Within HSE06, rhombohedral BaFe2TiO6 in R3 (in the BaFe2HfO6 lattice) is found to have a calculated smallest direct gap of 3.143 eV and a largest spin moment on one atom of 4.122 μB. A two-dimensional crystal of HfSn3S7Se was studied in PBE, where its calculated smallest direct gap equals 0.694 eV. Within TPSS, monoclinic YAl3O6 in C2/m is found to have a calculated smallest direct gap of 4.590 eV. Within PBE, monoclinic TaNbO5 in P21/m ([100]–[010] shear strain: +1.12%) is found to have a calculated smallest direct gap of 2.799 eV. Within PBE0@PBE, trigonal ordered Mg0.25Zn0.75O in P3m1 is found to have a calculated smallest direct gap of 3.730 eV. In the lab, Mg0.25Zn0.75O (alloy, P63mc) shows a band gap of 3.83 eV (film, optical absorption). Cs2Al2Br3F3 in R3m was studied in WC, where its calculated smallest direct gap equals 2.708 eV. tetragonal CuZn2GaS4 in I-42m (uniaxially strained by -0.75% along [001]) was studied in r2SCANh, where its calculated smallest direct gap equals 2.549 eV. tetragonal Ba2TiSnO6 in P4/mmm was studied in PBEsol0, where its calculated smallest direct gap equals 4.189 eV. monoclinic PbSi5N8 in Pm was studied in PBE0@PBE, where its calculated smallest direct gap equals 3.650 eV. RbHgF3 in Pm-3m (+2% biaxial strain in the (001) plane) was studied in r2SCAN, where its calculated smallest direct gap equals 2.981 eV. cubic Zr4Co4BiSb3 in P-43m was studied in HSE06, where its calculated smallest direct gap equals 1.472 eV. BaSrO2 in R-3m (+2.25% shear strain between [0001] and [11-20]) was studied in HSE06@PBE, where its calculated smallest direct gap equals 3.948 eV. rhombohedral silver tantalate in R-3c was studied in LDA (VWN), where its calculated smallest direct gap equals 1.820 eV. Within vdW-DF-C09, Y2ScGaAlN5 in Cm (-0.75% uniaxial strain along [100]) is found to have a calculated smallest direct gap of 1.421 eV. InGa6AlN8 in Cm (+3% uniaxial strain along [100], other dimensions held) was studied in HSE06@PBE, where its calculated smallest direct gap equals 2.430 eV. Within rev-vdW-DF2, hexagonal ordered W0.5Mo0.5Se2 in P-6m2 (+1.6% isotropic strain within the (0001) plane) is found to have a calculated smallest direct gap of 1.136 eV. When unstrained W0.5Mo0.5Se2 (alloy, P63/mmc) is measured, the smallest direct gap is 1.6 eV (80 K, reflectance).